Hf3Si3Ti2 (P63/mcm, #193) / r²SCAN+rVV10 (remark: doubtful: it includes the strain energy of another functional's geometry) / formation energy -0.9 eV atom⁻¹
PtSnZr (F-43m, #216) / MACE-MPA-0+D3(BJ) (machine-learned potential) / compression modulus 149 GPa
MoS4Sn (P-3m1, #164) / r²SCAN+rVV10 (remark: doubtful: it includes the strain energy of another functional's geometry) / formation energy -0.6 eV atom⁻¹
AlN4ScY2 (R3m, #160) / PET-MAD-S 1.6 (machine-learned potential) / compression modulus 175 GPa
MoO9W2 (Cmmm, #65), biaxial ε∥ = +2%, (010) plane / HSE06@PBE / theoretical VBM–CBM gap 1.8 eV
β-lithium metatitanate (C2/c, #15) / SevenNet-l3i5 (machine-learned potential) / volume per atom 9 A^3/atom; vs expt.: volume 8.86 Å³/atom (diffraction)
TaSbO5 (Pm) / PBE0 / theoretical VBM–CBM gap 3.6 eV
tetragonal calcium titanate perovskite, biaxial ε∥ = +2.4%, (001) plane / DFT-PBE / volume per atom 12 A^3/atom; vs expt.: unstrained CaTiO3 (I4/mcm): volume 11.76 Å³/atom (298 K, diffraction)
S5Sn3Zn2 (I4/mmm, #139) / DFT-PBEsol / volume per atom 21 A^3/atom
Al3B3N5P (Amm2) / DFT (LDA) / theoretical VBM–CBM gap 1.2 eV
AlAsBiP (P3m1, #156) / DFT-PBE / formation energy -0.1 eV atom⁻¹
WSTe (P63mc) / HSEsol / theoretical VBM–CBM gap 0.9 eV
Mn5NaO8 (Pmna, #53) / PBE+U / volume per atom 12 A^3/atom
N2ScY (P3m1, #156), +2% [0001] uniaxial strain / DFT-PBE / mean ε_trans -0.349 %
bismuth telluride (R-3m, #166) / PBE+D3(BJ) / volume per atom 33 A^3/atom; vs expt.: volume 33.87 Å³/atom (diffraction)
CaSe2 (I4/mmm, #139), +2% [001] uniaxial strain / PBEsol+D3 / lowest ω_opt(Γ) (< 0 if imaginary) 11.77 1/cm
CoNiSi2 (P21, #4) / DFT-r2SCAN / density of electronic states g(E) within roughly 0.2 eV on either side of the Fermi level 0.380 states/eV per atom
Ca2TiRuO6 (I4/m) / DFT-PBEsol / volume per atom 11 A^3/atom
O9Pb3Ru2Sn (P4/mmm, #123), biaxial ε∥ = +2%, (100) plane / PET-OMat-S (machine-learned potential) / volume per atom 13 A^3/atom
HgSeTeZn (R3m, #160), +2.4% biaxial (0001) strain at constant perpendicular cell length / r²SCAN0+D4 / theoretical VBM–CBM gap 1.2 eV
AgIn (P4/mmm), +2.4% biaxial strain in the (001) plane / revPBE+D3(BJ) / density of electronic states g(E) within roughly 0.2 eV on either side of the Fermi level 0.354 states/eV per atom / average electron speed at the Fermi level 11.55 10⁵ m/s / average in-plane normal stress (+ tensile, − compressive) 1.987 GPa
GeN2OSi (Cc, #9) / DFT-PBEsol / volume per atom 13 A^3/atom
Al6TaTi2 (C222, #21), 10 GPa / DFT-PBEsol (remark: doubtful: the average over energy may be far from the value at the Fermi level itself, and can even change the other way) / density of electronic states g(E) within roughly 0.2 eV on either side of the Fermi level 1.058 states/eV per atom
BiScSeTe2, 2D form, +4.8% uniaxial strain along the shortest lattice vector, other dimensions fixed / DFT-PBE / valence band maximum below the vacuum level 5.5 eV